First-principles data

r²SCAN run on orthorhombic Al1 Au3 Ni1 Pd3 (Ama2, no. 40) finished: mean atomic volume = 15 Å³ per atom
GGA-PBEsol run on tetragonal Cd1 Cr1 Pt2 (P4/mmm, no. 123) finished: electronic DOS in a window of about ±0.4 eV centered on the Fermi energy = 0.705 states/eV per atom, largest local magnetic moment (spin contribution) = 2.070 μB
GGA-PBEsol run on orthorhombic Fe4 Ga1 Os2 Sn1 (Amm2, no. 38), (010) biaxial strain, ε = -2.4% finished: total magnetic moment per atom = 1.2 μB per atom
r²SCAN run on monoclinic Ni4 Sc3 Zn2 (C2/m, no. 12), same cell size and shape as Sc3Pd4Zn2 finished: ΘD (elastic) = 271.1 K
r²SCAN run on orthorhombic C1 Cr2 N3 Ti2 (Cmm2, no. 35), +1.5% [001] uniaxial strain, lateral dimensions fixed finished: total magnetic moment per atom = 0.0 μB per atom
rev-vdW-DF2 run on trigonal S4 Se2 V2 W1 (P3m1, no. 156) finished: mean atomic volume = 19 Å³ per atom
HSE run on monoclinic As1 Ga1 In2 P2 (Cm, no. 8) finished: calculated energy gap = 1.2 eV
r2SCAN+D4 run on monoclinic S2 Sb1 (C2/m, no. 12), initial space group C2/m finished: calculated energy gap = 1.3 eV
r²SCAN run on orthorhombic Cr1 Ti5 (Cmmm, no. 65) finished: mean atomic volume = 16 Å³ per atom
r2SCAN-L run on tetragonal Mn1 Mo3 V4 (P4/mmm, no. 123), P4/mmm atomic arrangement with 50% mixed pairs finished: electronic DOS in a window of about ±0.4 eV centered on the Fermi energy = 0.728 states/eV per atom
PET-OMat-S (machine-learned potential) run on tetragonal Co1 Pt3 (P4/nmm, no. 129) finished: lowest optical phonon frequency at Γ (imaginary shown as negative) = 40.37 cm-1
r2SCAN50 run on orthorhombic ordered CaCd0.5Zn0.5Se2 (Amm2, no. 38) (remark: doubtful: it includes the strain energy of another functional's geometry) finished: relative energy vs. I-42m ordering = 9.721 meV per atom
PBEsol+U run on rhombohedral Au1 O2 Sc1 (R-3m, no. 166) finished: lowest optical phonon frequency at Γ (imaginary shown as negative) = 111.2 cm-1, relative permittivity εr (electronic contribution, averaged over directions) = 7.725, isotropically averaged refractive index n(λ → ∞) = 2.779
GGA-PBEsol run on orthorhombic Al2 Mo1 Ti3 (Cmmm, no. 65) finished: electronic DOS in a window of about ±0.2 eV centered on the Fermi energy = 0.442 states/eV per atom, G_Hill = 61.08 GPa, Young's modulus E in the Hill approximation = 160.1 GPa, Poisson's ratio from the Hill-averaged bulk and shear moduli = 0.311, longitudinal sound velocity vl (polycrystalline) = 6.546 km s⁻¹, polycrystalline transverse sound velocity = 3.429 km s⁻¹
GGA-PBEsol run on tetragonal Li4 O4 Ru1 (I4/m, no. 87) finished: total magnetic moment per atom = 0.3 μB per atom
GW (G₀W₀@r2SCAN) run on rhombohedral Pt1 S2 (R-3m, no. 166) finished: calculated direct gap Eg,dir = 2.311 eV
SG4 run on orthorhombic Ag8 In2 Pb1 Sb4 Sn1 (Cmmm, no. 65) finished: mean atomic volume = 22 Å³ per atom
optB88-vdW run on hexagonal Ga1 N2 Ti3 (P63/mmc, no. 194), at p = 10 GPa finished: electronic DOS in a window of about ±0.4 eV centered on the Fermi energy = 0.472 states/eV per atom
r²SCAN run on tetragonal Mn2 Sn1 V1 (P4/mmm, no. 123) (remark: doubtful) finished: electronic DOS in a window of about ±0.2 eV centered on the Fermi energy = 0.418 states/eV per atom, ⟨vF⟩ = 4.145 10⁵ m/s, spin polarization near EF = 24.67 %, largest local magnetic moment (spin contribution) = 3.701 μB
PBEsol+DMFT run on CrN (I4/mmm) finished: maximum PM-phase persistent d-shell moment = 2.672 μB, max. d-shell μ_inst = 2.921 μB
HSE run on Sc2Sb2Se3Te3 (Imm2) (remark: doubtful) finished: electronic DOS in a window of about ±0.2 eV centered on the Fermi energy = 0.363 states/eV per atom
GGA-PBEsol run on orthorhombic Hf2 Mo1 O8 Ti1 (C222, no. 21) finished: electronic DOS in a window of about ±0.4 eV centered on the Fermi energy = 0.297 states/eV per atom, spin polarization near EF = 70.22 %, largest local magnetic moment (spin contribution) = 1.279 μB
GGA-PBEsol run on orthorhombic Lu1 Se2 (Pmmn, no. 59), uniaxially strained by -1.5% along [100] finished: mean atomic volume = 21 Å³ per atom
SevenNet-l3i5 (machine-learned potential) run on Co6LiZnGa4 (I4/mmm), +1% biaxial strain in the (100) plane finished: E_strain = 1.904 meV per atom, mean in-plane stress σ∥ (positive = tensile) = 2.506 GPa
GGA-PBEsol run on monoclinic Ca2 Fe3 O8 Sc1 (Cm, no. 8) (remark: doubtful) finished: mean atomic volume = 11 Å³ per atom
r2SCAN-L run on tetragonal Bi1 Cl5 La2 Na2 (I4/mmm, no. 139) (remark: doubtful: the gap is so narrow that the bands may be inverted) finished: CBM effective mass = 0.19 mₑ
DD-PBE0 run on alpha-N (Pa-3, no. 205), at p = 4 GPa finished: calculated direct gap Eg,dir = 12.94 eV [lab value: N2 (Pa-3): optical gap = 8.5 eV (film, 6 K, VUV absorption)]
PET-MAD-S 1.6 (machine-learned potential) run on V8Cd (I4/mmm) finished: heat of formation = 0.1 eV atom⁻¹
r²SCAN run on Ba2Mg4PbSn3 (P-4m2), on the lattice of Ba2Mg4GaSn3 finished: electronic DOS in a window of about ±0.2 eV centered on the Fermi energy = 0.152 states/eV per atom
HSE run on In3GaAl2Sb6 (Cm), Cm order with 67% unlike pairs finished: ρ = 5.185 g/cc, mean NN distance = 2.718 Å, lattice parameter along the a axis = 15.57 Å, b-axis lattice constant = 8.967 Å, lattice parameter c = 13.45 Å, conventional unit-cell parameter β = 125.2 deg
r²SCAN run on orthorhombic Pd4 Si4 Ti3 (Immm, no. 71) finished: mean atomic volume = 15 Å³ per atom
GGA-PBEsol run on triclinic ordered BeSn0.5Ge0.5P0.5As1.5 (P1, no. 1), at p = 1.5 GPa finished: directionally averaged hole effective mass (harmonic mean) = 0.196 mₑ